DFT results

Measurements on GaAs (F-43m) find a Knoop hardness of 7.5 GPa, a longitudinal speed of sound of 5.24 km/s, a transverse speed of sound of 3.35 km/s (300 K) and a Debye temperature of 344 K (0 K). GFN1-xTB (tight binding) predicts that zinc-blende GaAs [F-43m, cubic] has a Vickers hardness (empirical estimate) of 4.416 GPa, a longitudinal speed of sound in a polycrystal of 4.362 km/s, a transverse speed of sound in a polycrystal of 2.421 km/s and an elastic Debye temperature of 278.1 K. Experiment gives AlAs (F-43m) a microindentation hardness of 5 GPa (sphalerite, 50 g load), a longitudinal speed of sound of 5.7 km/s (approximate, derived from GaAs/AlAs superlattice line frequencies with elastic model, along growth axis, Raman folded acoustic phonons) and a Debye temperature of 417 K (cubic, 300 K). DFT (LDA) predicts that cubic AlAs has a Vickers hardness (empirical estimate) of 6.171 GPa, a longitudinal speed of sound in a polycrystal of 5.858 km/s, a transverse speed of sound in a polycrystal of 3.307 km/s and an elastic Debye temperature of 387.1 K.